{"compound": "MgPbO₃", "space_group": "Pm3̄m", "method": "MACE-MPA-0 (machine-learned potential)", "longitudinal speed of sound in a polycrystal [km/s]": 5.493, "transverse speed of sound in a polycrystal [km/s]": 2.782, "elastic Debye temperature [K]": 380.3}
{"compound": "FeNi7", "space_group": "Fm-3m", "method": "MACE-MPA-0 (machine-learned potential)", "longitudinal speed of sound in a polycrystal [km/s]": 6.179, "transverse speed of sound in a polycrystal [km/s]": 3.313, "elastic Debye temperature [K]": 494.9}
{"compound": "Heusler TiCo₂Sn", "method": "MACE-MPA-0 (machine-learned potential)", "longitudinal speed of sound in a polycrystal [km/s]": 5.241, "transverse speed of sound in a polycrystal [km/s]": 2.450, "elastic Debye temperature [K]": 341.7}
{"compound": "cubic Mg₂Sn", "measured": "Debye temperature = 340 K (from elastic constants, from measured elastic constants)", "method": "r2SCAN+SOC", "remark": "doubtful", "longitudinal speed of sound in a polycrystal [km/s]": 4.968, "transverse speed of sound in a polycrystal [km/s]": 2.986, "elastic Debye temperature [K]": 332.7}
{"compound": "MgCu2-type SrPt₂", "method": "PET-MAD-S 1.6 (machine-learned potential)", "longitudinal speed of sound in a polycrystal [km/s]": 3.937, "transverse speed of sound in a polycrystal [km/s]": 2.196, "elastic Debye temperature [K]": 268.4}
{"compound": "Cs₂HgSe", "space_group": "Fm3̄m", "system": "fixed Cs₂HgTe cell", "method": "PET-OMAD-S+D3(BJ) (machine-learned potential)", "longitudinal speed of sound in a polycrystal [km/s]": 1.889, "transverse speed of sound in a polycrystal [km/s]": 1.116, "elastic Debye temperature [K]": 108.6}
{"compound": "pyrite-type PtAs₂", "measured": "Debye temperature = 325 K (approximate)", "method": "PET-OMAD-S (machine-learned potential)", "longitudinal speed of sound in a polycrystal [km/s]": 4.797, "transverse speed of sound in a polycrystal [km/s]": 2.687, "elastic Debye temperature [K]": 340.3}
{"compound": "rock-salt GeSe", "space_group": "Fm-3m", "method": "PBEsol", "longitudinal speed of sound in a polycrystal [km/s]": 4.762, "transverse speed of sound in a polycrystal [km/s]": 2.912, "elastic Debye temperature [K]": 344.2}
{"compound": "perovskite-type YRh₃B", "method": "PET-OMat-S (machine-learned potential)", "longitudinal speed of sound in a polycrystal [km/s]": 5.766, "transverse speed of sound in a polycrystal [km/s]": 3.194, "elastic Debye temperature [K]": 431.5}
{"compound": "InCoO₃", "space_group": "Pm3̄m", "method": "SevenNet-l3i5 (machine-learned potential)", "longitudinal speed of sound in a polycrystal [km/s]": 6.843, "transverse speed of sound in a polycrystal [km/s]": 2.860, "elastic Debye temperature [K]": 444.0}
{"compound": "ZnO", "space_group": "F-43m", "measured": "ZnO (P63mc): longitudinal speed of sound = 6.4 km/s (300 K), Debye temperature = 416 K; ZnO (zincite, P63mc): transverse speed of sound = 2.95 km/s", "method": "PET-OMat-S (machine-learned potential)", "longitudinal speed of sound in a polycrystal [km/s]": 5.793, "transverse speed of sound in a polycrystal [km/s]": 2.748, "elastic Debye temperature [K]": 397.7}
{"compound": "L12 TaCo₃", "method": "MACE-MPA-0 (machine-learned potential)", "longitudinal speed of sound in a polycrystal [km/s]": 5.704, "transverse speed of sound in a polycrystal [km/s]": 3.094, "elastic Debye temperature [K]": 446.5}